Q: What does SCAN+rVV10 give for La4Zn3 (No. 148) (remark: doubtful: it includes the strain energy of another functional's geometry)?
A: The formation energy is -0.3 eV per atom.

Experiment gives C18H4Cl4N4S4 (P-1) at ambient pressure a volume of 13.47 Å³/atom (93 K, diffraction).
Task: estimate the r²SCAN+D3(BJ) result for C18H4Cl4N4S4 (P-1) (at 2 GPa) (remark: doubtful: the cell isn't fully relaxed).
Answer: volume 12 Å³ per atom

Measurements on unstrained Cu2ZnGeSe4 (I-4) find a band gap of 1.38 eV (powder, diffuse reflectance).
Task: estimate the HSE result for wurtzite-stannite CZGSe (+1.6% biaxial strain in the (100) plane).
Answer: calculated smallest direct gap 0.891 eV

Task: estimate the GGA-PBEsol result for Li3NbS3Se (No. 160).
Answer: formation energy -1.1 eV per atom

Task: estimate the GW (G₀W₀@HSE06) result for HfTiS3Se (No. 8) (+1.8% shear strain between [001] and [010]).
Answer: calculated band gap 1.2 eV

Q: What does GGA-PBEsol give for Fe6Mn3PdNi2 (P4/mmm) (remark: doubtful)?
A: The transverse speed of sound in a polycrystal is 3.615 km/s and the elastic Debye temperature is 537.9 K.

Task: estimate the DD-PBE0 result for chalcopyrite-type CuPN2 (+1.6% biaxial strain in the (100) plane).
Answer: calculated smallest direct gap 3.553 eV

Q: What does r²SCAN+D3(BJ) give for strontium hexafluoroplumbate(IV) (SrPbF6) (No. 148)?
A: The calculated smallest direct gap is 3.368 eV.

Task: estimate the GGA-PBEsol result for BaSrO4 (No. 12).
Answer: bulk modulus 59 GPa

Task: estimate the HSE result for AgAuZnSiSe4 (No. 82).
Answer: formation energy -0.4 eV per atom

Q: What does GGA-PBEsol give for Mn3Co2PtNi2 (Fmmm) (remark: doubtful)?
A: The density of states within about 0.2 eV of the Fermi level is 1.033 states/eV per atom, the spin polarisation near the Fermi level is 14.32 %, the shear modulus (Hill average) is 125.2 GPa, the Young's modulus (Hill average) is 314.2 GPa, the largest spin moment on one atom is 2.909 μB and the Poisson's ratio (Hill average) is 0.255.

Task: estimate the GGA-PBEsol result for Ti2NbTe4 (No. 12) (+2.25% biaxial strain in the (001) plane, other dimensions held).
Answer: mean distance to the nearest neighbour 2.758 Å, shortest distance from Nb to its first shell of neighbours 2.769 Å and longest distance from Nb to its first shell of neighbours 3.203 Å

Task: estimate the HSE result for Cu3Se2 (No. 155).
Answer: density of states within about 0.2 eV of the Fermi level 0.661 states/eV per atom

Task: estimate the MACE-MPA-0+D3(BJ) (machine-learned potential) result for In4Bi2Se9 (No. 2).
Answer: volume 26 Å³ per atom

Q: What does rVV10 give for C4H6Cl10Ge4 (No. 2)?
A: The volume is 19 Å³ per atom.

Q: What does r²SCAN give for Au8Mg3 (No. 12)?
A: The bulk modulus is 123 GPa.

Q: What does GGA-PBEsol give for Ta2Ni5Pd5 (No. 47)?
A: The density of states within about 0.4 eV of the Fermi level is 0.774 states/eV per atom.

Q: What does GGA-PBEsol give for Ni3P2 (P-4m2) (remark: without LO-TO splitting)?
A: The highest zone-center phonon frequency is 420 cm⁻¹.

Q: What does HSE give for Tl2CdPbS4 (No. 132)?
A: The calculated band gap is 0.0 eV.

Task: estimate the HSE result for BaCoO2 (No. 67) (+1.5% biaxial strain in the (010) plane, other dimensions held) (remark: doubtful: the cells may be in different spin or electronic states, so their differences needn't come from the stated change).
Answer: largest spin moment on one atom 2.626 μB

Task: estimate the r²SCAN+rVV10 result for Cu2Se3 (No. 63) (+0.8% biaxial strain in the (010) plane).
Answer: volume 21 Å³ per atom

Q: What does r²SCAN give for SiSn (No. 186)?
A: The density is 4.487 g/cm³, the mean distance to the nearest neighbour is 2.600 Å, the lattice constant a is 4.237 Å, the lattice constant c is 6.991 Å and the mean distance from the Sn site to its 4 nearest neighbours is 2.603 Å.

Task: estimate the HSE06+D3(BJ) result for C13H17I2N5O2Pt (No. 2).
Answer: mean electron effective mass 3.76 electron masses

Task: estimate the r²SCAN+D3(BJ) result for C4H4N6O5 (No. 14).
Answer: calculated smallest direct gap 1.691 eV